{"compound": "NiAg3", "space_group": "P-6m2, hexagonal", "method": "PET-OMat-S (machine-learned potential)", "bulk modulus [GPa]": 106}
{"compound": "NbRu2Al", "space_group": "Fm-3m, cubic", "method": "BLYP", "density of states within about 0.2 eV of the Fermi level [states/eV per atom]": 0.084}
{"compound": "2H-SnS2", "space_group": "P-3m1", "system": "at 1.5 GPa", "method": "PBE+D3(BJ)", "theoretical smallest direct gap [eV]": 1.561, "expt.": "SnS2 (P-3m1) at ambient pressure: smallest direct gap 2.88 eV (optical measurement)"}
{"compound": "NbAlC", "space_group": "P4/nmm, tetragonal", "method": "r2SCAN+SOC", "density of states within about 0.2 eV of the Fermi level [states/eV per atom]": 0.446}
{"compound": "MgO", "space_group": "Fm-3m, cubic", "system": "sheared by +1.12% between the [001] and [110] axes", "method": "PBE+D3(BJ)", "energy relative to the unstrained cell [meV/atom]": 0.563, "shear stress [GPa]": 1.692}
{"compound": "IrCuAl3", "space_group": "P3m1, trigonal", "method": "GGA-PBE", "energy of formation [eV/atom]": -0.6}
{"compound": "rutile RuO2", "system": "under biaxial strain of +2% in the (001) plane", "method": "GGA-PBEsol", "strain normal to the (001) plane [%]": -1.549}
{"compound": "spinel MgAl2S4", "method": "GGA-PBE", "mean electron mass [m_e]": 0.39}
{"compound": "α-Sn", "space_group": "Fd-3m", "system": "-2% biaxial strain in the (001) plane", "method": "GFN1-xTB (tight binding)", "volume [Å³/atom]": 34, "expt.": "unstrained Sn (Fd-3m): volume 34.19 Å³/atom (diffraction)"}
{"compound": "GaAl3As4", "space_group": "P-43m, cubic", "method": "GGA-PBEsol", "density [g/cm³]": 4.066, "mean distance to the nearest neighbour [Å]": 2.461, "lattice constant a [Å]": 5.687, "mean distance from the Ga site to its 4 nearest neighbours [Å]": 2.470}
{"compound": "delafossite CuAlO2", "space_group": "R-3m, rhombohedral", "system": "uniaxial strain ε = +1.5% along [11-20]", "method": "GGA-PBEsol", "mean electron mass [m_e]": 0.68}
{"compound": "ScAu", "space_group": "R-3m, rhombohedral", "method": "GGA-PBEsol", "bulk modulus [GPa]": 117}
{"compound": "InAuPdCu", "space_group": "P3m1", "method": "GGA-PBEsol", "lowest optical phonon at the zone centre (negative if imaginary) [cm⁻¹]": 103.2}
{"compound": "delafossite LaCuO2", "space_group": "R-3m", "method": "PET-OMAD-S (machine-learned potential)", "elastic constant C44 [GPa]": 7.97, "Poisson's ratio (Hill average)": 0.429}
{"compound": "GaAlPSb", "space_group": "P3m1, trigonal", "method": "PET-OMAD-S (machine-learned potential)", "remark": "without LO-TO splitting", "top optical phonon [cm-1]": 380}
{"compound": "HgZn2Se2Te", "space_group": "P3m1, trigonal", "method": "GGA-PBE", "energy of formation [eV/atom]": -0.5}